At the PET-OMat-S (machine-learned potential) level, 27R-SiC (uniaxial [1-100] strain of -0.8%) shows an energy relative to the unstrained cell of 0.938 meV/atom and a uniaxial stress, positive in tension of -3.648 GPa.

According to PET-OMat-S (machine-learned potential), SnNiTe2 (R-3m) has a shear modulus (Hill average) of 22.76 GPa, a Young's modulus (Hill average) of 60.54 GPa, an elastic constant C11 of 96.23 GPa, an elastic constant C12 of 35.04 GPa, an elastic constant C13 of 50.41 GPa and an elastic constant C33 of 71.11 GPa.

At the GW (G₀W₀@PBEsol) level, Ca2NH (P-3m1) (at the lattice parameters of Ca2NF) shows a calculated smallest direct gap of 2.622 eV.

At the SevenNet-l3i5 (machine-learned potential) level, anduoite (RuAs2) (uniaxial [010] strain of -1.5%) shows a lowest optical phonon at the zone centre (negative if imaginary) of 82.22 cm⁻¹.

According to GGA-PBEsol, YNbO4 (P-4m2) has a volume of 11.2 Å³/atom. In experiments on YNbO4 (C2/c), the volume is 12.36 Å³/atom (diffraction).

At the GGA-PBE level, CuInSSe (I2_12_12_1) shows a calculated band gap of 0.00 eV. When CuInSSe (alloy, I-42d) is measured, the band gap is 1.2 eV.

According to r2SCAN meta-GGA, HfZr3O8 (Pmm2) has a calculated band gap of 4.70 eV.

At the GGA-PBEsol level, TiCoBi (F-43m) shows a hole mass (harmonic mean over directions) of 0.667 m_e, a shear modulus (Hill average) of 59.84 GPa, a Young's modulus (Hill average) of 156.8 GPa, an elastic constant C11 of 247.1 GPa and an elastic constant C12 of 83.28 GPa.

At the WC level, CdHgSSe (P3m1) shows a volume of 26.9 Å³/atom.

According to BLYP, W2SO9 (Cmmm) (at 1.5 GPa) has a density of states within about 0.4 eV of the Fermi level of 0.253 states/eV per atom.

At the DFT-LDA level, SnMoSe4 (P-3m1) (remark: doubtful) shows a density of states within about 0.2 eV of the Fermi level of 0.296 states/eV per atom.

According to GGA-PBE, Rb2Cs2PBr (R-3m) (on the lattice of Rb2Cs2PCl) (remark: doubtful: the gap is so narrow that the bands may be crossed or inverted) has a calculated smallest direct gap of 0.290 eV.

At the PBE+U level, Na2LiFe6F18 (P321) shows a largest spin moment on one atom of 4.420 μB.

At the GGA-PBE level, ZnAl2S4 (Fd-3m) (+1.6% axial strain along [110] at fixed cross-section) shows a hole mass (harmonic mean over directions) of 0.626 m_e, an energy relative to the unstrained cell of 2.054 meV/atom and a uniaxial stress, positive in tension of 2.437 GPa.

At the r2SCAN meta-GGA level, KLaSn2O6 (P4/mmm) (biaxially strained by +2.4% in the (001) plane, cell otherwise fixed) shows a calculated band gap of 1.68 eV.

At the PBE+D3(BJ) level, beta-TiBr3 (under biaxial strain of +3.6% in the (0001) plane) shows a largest spin moment on one atom of 0.206 μB, an energy relative to the unstrained cell of 4.701 meV/atom and a mean in-plane stress, positive in tension of 0.753 GPa.